DFT results

| formula | symmetry | system | experiment | method | remark | result |
|---|---|---|---|---|---|---|
| α-GeSe | Pnma | sheet, 3 layers | GeSe (Pnma): band gap = 1.26 eV (nanostructure, 4 layers, diffuse reflectance) | revPBE | - | calculated VBM–CBM gap 0.93 eV |
| hexagonal NaBi3(0001) surface | P6_3/mmc, No. 194 | 8.4 Å film | - | AM05 | - | work function Φ 3.52 eV |
| α-ZrSi | Pnma | (100) surface, 6.9 Å film | - | DFT-LDA | - | work function Φ 3.03 eV |
| In2AlSe3 | - | free-standing 2D crystal | - | GGA-PBEsol | - | ionisation energy 5.96 eV |
| monoclinic Hf2NbTi3C6 | C2/m, No. 12 | neutral point defect Vac_C (next to 2 Hf, 1 Nb and 3 Ti), 24-atom cell | - | r²SCAN | - | density of electronic states g(E) within roughly 0.4 eV on either side of the Fermi level 0.242 states/eV per atom |
| monoclinic YScSi2O7 | C2/m, No. 12 | - | - | HSE | - | calculated largest spacing between adjacent energy levels near the Fermi level 6.587 eV; calculated E_LUMO − E_HOMO 6.587 eV |
| rhombohedral TaTi4C5 | R-3m, No. 166 | - | - | GFN1-xTB (tight binding) | - | bulk modulus 266 GPa |
| tetragonal CdHg3Se4 | P-42m, No. 111 | neutral point defect Cd_i, under -0.5% of biaxial strain in the (001) plane, 32-atom cell | - | GGA-PBEsol | - | largest displacement of a host atom 3.027 Å |
| NaCl-type indium phosphide(001) surface | - | 5.5 Å film | - | GGA-PBE | - | density of electronic states g(E) within roughly 0.2 eV on either side of the Fermi level 0.636 states/eV per atom |
| MoCo | P4/mmm | (101) surface, 12.8 Å film | - | r²SCAN | - | work function Φ 5.08 eV |
| trigonal Cd4SSe2Te | P3m1, No. 156 | neutral point defect Vac_Se (site 1 of 2), 32-atom cell | - | GGA-PBE | - | calculated largest spacing between adjacent energy levels near the Fermi level 0.464 eV; calculated E_LUMO − E_HOMO 0.464 eV |
| Nb2CAs MAX phase | P6_3/mmc, No. 194 | point defect Ge_As, 1 in 8 | - | GGA-PBEsol | - | substitution energy 0.43 eV |
| tetragonal BaCo2As2(101) surface | I4/mmm, No. 139 | 11.1 Å film | - | GGA-PBEsol | - | average nearest-neighbor distance ⟨d_NN⟩ 2.455 Å; slab thickness between the outermost nuclei 10.04 Å; closest atom–atom distance 2.207 Å |
| monoclinic MnReGe2 | P2_1, No. 4 | - | - | SevenNet-l3i5 (machine-learned potential) | - | mean atomic volume 14.5 Å3/atom |
| CsGaS2-mC16(001) surface | C2/c, No. 15 | 8.3 Å film | - | GGA-PBE | - | ionisation energy 5.24 eV |
| Hg2ZnS2Se | P3m1 | (11-20) surface, 4.2 Å film | - | r²SCAN+D3(BJ)-ATM | doubtful: it includes the strain energy of another functional's geometry | surface energy σ 0.27 J m-2 |